Computed values

Crystal, Symmetry, Case, Method, Remark, Result, experiment
BiSb, Fm-3m, -, PET-OMAD-S (machine-learned potential), -, incompressibility 49 GPa, -
Fe2CoPt, Pmmm, -, r2SCAN meta-GGA, -, theoretical bandgap energy 0.00 eV, -
monoclinic Ge2ScSbTe5, "Cm, no. 8", -, r2SCAN meta-GGA, -, electron effective mass 0.11 mₑ, -
rhombohedral zinc silicon nitride (ZnSiN2), "R3m, no. 160", -, SCAN, -, theoretical direct band gap 1.083 eV, -
monoclinic IrPtSi2, "P2_1/m, no. 11", +1% biaxial strain parallel to (010), PET-MAD-S 1.6 (machine-learned potential), -, strain-induced change in total energy 3.082 meV atom⁻¹; average in-plane stress (tensile positive) 3.350 GPa, -
rhombohedral tristrontium tungstate (Sr3WO6), "R-3, no. 148", -, rSCAN, doubtful, hole effective mass mh* harmonically averaged over directions 3.712 mₑ, -
monoclinic RbCSeF3, "P2_1/c, no. 14", -, DFT (PBEsol), without LO-TO splitting, ω_max(Γ) 1037 cm^-1, -
AgZr2, I4/mmm, -, EAM (force field), doubtful: it relaxed to a cell whose proportions differ from the given one's by over 8%, mean atomic volume 21.4 Å³/atom, volume 21.08 Å³/atom (diffraction)